First-principles data

TiTaRu2 (space group P4/mmm, tetragonal), under 4 GPa pressure by DFT (PBE) => average DOS within approximately ±0.2 eV of the Fermi level 0.799 states/eV per atom, average band velocity magnitude at EF 3.071 10⁵ m/s
Na2Be2O3 (space group P21/c, monoclinic), shear strain of +2.25% between the [001] and [010] directions by CHGNet 0.3.0 (machine-learned potential) => strain energy Es 1.044 meV atom⁻¹, stress in shear 1.617 GPa
Cd2Hg2S3Te (space group P3m1, trigonal) by r2SCAN meta-GGA => mean atomic volume 28.0 Å3/atom
GeC2O6 (space group C222, orthorhombic) by DFT (PBEsol) => ΔEf -1.02 eV/atom
Cs2CuCl4 (space group I4/mmm, tetragonal) by SevenNet-l3i5 (machine-learned potential) => mean atomic volume 31.0 Å3/atom; vs lab value: Cs2CuCl4 (Pnma): volume = 32.85 Å³/atom (diffraction)
ordered Hf0.5Ti0.5O2 (space group I-4m2, tetragonal), +2% (001) biaxial strain, out-of-plane dimension fixed by PBE+U => strain energy Es 13.04 meV atom⁻¹, mean biaxial stress (tension positive) 7.694 GPa
CuAu-type In0.5Ga0.5As by HSE06 hybrid DFT => computed direct band gap 0.397 eV; vs lab value: In0.5Ga0.5As (alloy, F-43m): band gap = 0.72 eV (polycrystal, 300 K, direct, n = 5e16 to 2.5e18 cm-3, photoconductivity)
Li2TaNbO6 (space group R-3, rhombohedral) by DFT (PBEsol) => average electron effective mass 0.60 m_e
TaNb3Co8 (space group P-4m2), -3% biaxial strain in the (001) plane by MACE-MPA-0 (machine-learned potential) => mean atomic volume 12.5 Å3/atom
MnTe (space group Fm-3m, cubic), ε_biax = +1.5% in the (111) plane by DFT (PBEsol) (remark: not the ground state) => DOS(EF) 0.728 states/eV per atom, average band velocity magnitude at EF 5.241 10⁵ m/s, near-EF spin polarization -33.71 %, highest spin moment of any atom 3.926 μB, strain energy Es 2.624 meV atom⁻¹, mean biaxial stress (tension positive) 1.240 GPa; vs lab value: unstrained MnTe (NiAs type, P63/mmc): ordered moment = 5 μB (for Mn)
SrMg2 (space group Cmcm) by DFT (PBE) => average DOS within approximately ±0.4 eV of the Fermi level 0.680 states/eV per atom, structural energy difference relative to the P63/mmc form 78.42 meV atom⁻¹
Al3As2Sb (space group Imm2, orthorhombic), ε_biax = -1% in the (001) plane by DFT (PBEsol) (remark: without LO-TO splitting) => maximum zone-center phonon frequency (no LO-TO splitting) 355 cm-1
NaVS2 (space group P-3m1, trigonal) by DFT (PBEsol) => mean atomic volume 17.6 Å3/atom; vs lab value: NaVS2 (R3m): volume = 16.98 Å³/atom (diffraction)
LiBiBr4, two-dimensional (2D) nanosheet, biaxial strain ε∥ = +1% by GLLB-SC => average electron effective mass 0.45 m_e
NaSb2NbO6 (space group P4mm, tetragonal), under 4 GPa pressure by PBE+D3(BJ) => orientationally averaged effective hole mass (harmonic average) 1.013 m_e
SrCd2Sb2 (space group P-3m1, trigonal) by DFT (PBE) => a-axis lattice constant 4.793 Å, c lattice constant 7.893 Å, mass density 5.880 g cm⁻³, average distance from each atom to its closest neighbor 3.015 Å; vs lab value: a = 4.709, c = 7.822 Å (diffraction)
KNi2Hg9 (space group P6/mmm, hexagonal) by MACE-MPA-0 (machine-learned potential) => ΔEf 0.03 eV/atom
SnPbSi6 (space group R3m, rhombohedral), ε_biax = -1.5% in the (0001) plane by optB88-vdW => mean atomic volume 23.7 Å3/atom
WS3 (space group Pm-3m) by DFT (PBE) => average DOS within approximately ±0.2 eV of the Fermi level 0.652 states/eV per atom, average band velocity magnitude at EF 5.117 10⁵ m/s
TiSiO4 (space group C2, monoclinic) by LAK => average electron effective mass 2.34 m_e
ScGa3Al2N6 (space group Cm, monoclinic) by PET-OMAD-S (machine-learned potential) (remark: without LO-TO splitting) => maximum zone-center phonon frequency (no LO-TO splitting) 738 cm-1
TlGaTe2 (space group P4/mmm, tetragonal) by PET-OMat-S (machine-learned potential) => mean atomic volume 31.0 Å3/atom; vs lab value: TlGaTe2 (I4/mcm): volume = 30.48 Å³/atom (diffraction)
CuMnAlF6 (space group P-31c, trigonal) by PBE+U => magnetization M 0.56 Bohr magnetons per atom
SnGe2O6 (space group C222) by RPBE => lowest zone-centre optic mode frequency (negative when imaginary) -112.7 cm-1